{"formula": "columbite titanium dioxide", "xc": "SevenNet-l3i5+D3(BJ) (machine-learned potential)", "volume per atom [Å³/atom]": 10.3, "expt.": "TiO2 (P42/mnm): volume 10.39 Å³/atom (300 K, diffraction)"}